Simulation summary

When HfZrSnSe6 [P3m1] (+2% biaxial strain in the (0001) plane) is calculated with PBE0@PBE, the theoretical band gap is 1.61 eV.
Experiment gives CuAu (P4/mmm) a volume of 14.39 Å³/atom (diffraction). When CuAu [P63/mmc, no. 194] is calculated with MACE-MPA-0 (machine-learned potential), the volume is 17.9 Å³/atom.
When Zn2SSe [P3m1, no. 156] is calculated with PBE0, the theoretical smallest direct gap is 3.195 eV.
We ran DFT (PBEsol) on Ta2ScYO8 [P2, no. 3] ((001)-plane biaxial strain: +0.5%) (remark: doubtful) and found that its mean electron effective mass is 1.81 m_e.
When PbSc2ZnO6 [P-6m2, no. 187] (cell parameters taken from ZnIn2PbO6) is calculated with PBE+U (remark: doubtful: the gap is so narrow that the bands may be crossed or inverted), the theoretical smallest direct gap is 0.524 eV.
When MgZn2Te3 [Cm] (+3% uniaxial strain along [100]) is calculated with DFT (r2SCAN), the energy relative to the unstrained cell is 4.500 meV/atom and the uniaxial stress, positive in tension is 1.590 GPa.
We ran DFT (PBEsol) on Na2Sb2TeSe3 [Pm, no. 6] ((001)-plane biaxial strain: -2%) (remark: doubtful) and found that its mean electronic relative permittivity is 13.46 and its long-wavelength refractive index (mean over directions) is 3.669.
When GaInAsSb [Pmm2, no. 25] (-1.5% uniaxial deformation along [010]) is calculated with DFT (PBEsol), the volume is 28.2 Å³/atom.